Computed values

compound & space group & system & theory & remark & result & experiment \\
\hline
NiMn intermetallic & R$\bar{3}$m, No. 166 & - & AM05 & doubtful & spin polarisation near the Fermi level -2.36 % & - \\
Cu2O & Pn-3m & +1.2% biaxial strain in the (110) plane & DFT-r2SCAN & - & volume 12.9 Å³ per atom & unstrained Cu2O (Pn-3m): volume = 12.96 Å³/atom (diffraction) \\
iridium nickel silicide (IrNi$_3$Si$_4$) & Cc, No. 9 & +1.6% [001] uniaxial strain, lateral dimensions fixed & GFN1-xTB (tight binding) & - & strain energy 2.205 meV per atom; applied uniaxial stress (σ > 0 for tension) 2.555 GPa & - \\
sodium silver chloride (NaAgCl$_2$) & R$\bar{3}$m, No. 166 & - & HSE06@PBE & - & computed smallest valence-to-conduction band gap at the same k-point 4.091 eV & - \\
tin zinc sulfide (SnZn$_4$S$_5$) & I$\bar{4}$m2, No. 119 & - & DFT-PBE & - & computed band gap 1.04 eV & - \\
cadmium carbonate & R$\bar{3}$c, No. 167 & at the lattice parameters of MgCO$_3$ & PW91 & - & electron effective mass m* 0.92 m0 & - \\
θ-CuGa$_2$ & P4/mmm, No. 123 & - & DFT-PBE & - & near-Fermi-level density of states (DOS, window half-width ≈ 0.2 eV) 0.272 states/eV per atom; mean Fermi velocity ⟨v$_F$⟩ 11.03 10⁵ m/s & - \\
lead tin sulfide (Pb$_3$Sn$_2$S$_7$) & I4/mmm, No. 139 & - & DFT-PBEsol & - & volume 24.1 Å³ per atom & - \\
Au$_2$Cu$_2$In$_3$Sn intermetallic & Pmm2, No. 25 & ε$_{biax}$ = +1% in the (001) plane & PW91 & - & near-Fermi-level density of states (DOS, window half-width ≈ 0.2 eV) 0.342 states/eV per atom & - \\
Ge$_4$SSe$_2$Te & Pm, No. 6 & - & rVV10 & - & volume 25.8 Å³ per atom & - \\
tantalum vanadium molybdenum selenide (TaV$_2$MoSe$_6$) & R3, No. 146 & ε$_{biax}$ = +0.75% in the (0001) plane & DFT-PBE & doubtful & strain along the (0001) plane normal -0.828 % & - \\
Mo$_2$SSe$_3$ & Imm2, No. 44 & - & DFT (LDA) & - & computed band gap 0.71 eV & - \\